First-principles data

* monoclinic ZnFe$_3$O(PO$_4$)$_3$ (P2$_1$/m, No. 11): HSE06 theoretical band gap 3.27 eV
* tetragonal intermetallic Mg$_5$PdZn$_2$ (I4/mcm, No. 140): r2SCAN theoretical band gap 0.00 eV
* monoclinic intermetallic La$_3$PtSn$_3$ (C2/m, No. 12): r2SCAN theoretical band gap 0.00 eV
* tetragonal intermetallic BaMgAuSn$_2$ (I$\bar{4}$m2, No. 119): r2SCAN theoretical band gap 0.00 eV
* Cs4SmTb3Se8 (R-3m): HSE06 (remark: 4f levels left out) theoretical band gap 2.55 eV
* trigonal CaAg$_2$S$_2$ (calcium silver sulfide) (P$\bar{3}$m1, No. 164): HSE06 theoretical band gap 1.85 eV
* ScInGeBr6 (P312): HSE06 theoretical band gap 3.01 eV
* rhombohedral Ba$_3$SmRhO$_6$ (barium samarium rhodium oxide) (R$\bar{3}$c, No. 167): r2SCAN (remark: 4f levels left out) theoretical band gap 2.39 eV
* hexagonal Y$_3$RhIrPtZn$_3$ (P$\bar{6}$, No. 174): r2SCAN theoretical band gap 0.00 eV
* orthorhombic TlYMnSe$_3$ (thallium yttrium manganese selenide) (Cmcm, No. 63): HSE06 theoretical band gap 2.43 eV
* Ag3TeS3Br (R3m): r2SCAN+rVV10 theoretical band gap 1.46 eV
* Cu3SiO4 (I-42m): r2SCAN theoretical band gap 0.00 eV
* cubic CaZn$_3$Sn$_4$O$_{12}$ (calcium zinc tin oxide) (Im$\bar{3}$, No. 204): HSE06 theoretical band gap 3.14 eV
* hexagonal NiPdGe (nickel palladium germanide) (P$\bar{6}$2m, No. 189): HSE06 theoretical band gap 0.00 eV
* monoclinic K$_2$Ag$_2$ThS$_4$ (potassium silver thorium sulfide) (C2/m, No. 12): HSE06 theoretical band gap 2.34 eV
* tetragonal Cs$_3$Cd$_2$Cl$_7$ (cesium cadmium chloride) (I4/mmm, No. 139): HSE06 theoretical band gap 3.86 eV [lab value: Cs3Cd2Cl7 (Ruddlesden-Popper n=2, I4/mmm): optical gap = 4.7 eV (nanostructure, diffuse reflectance UV-vis)]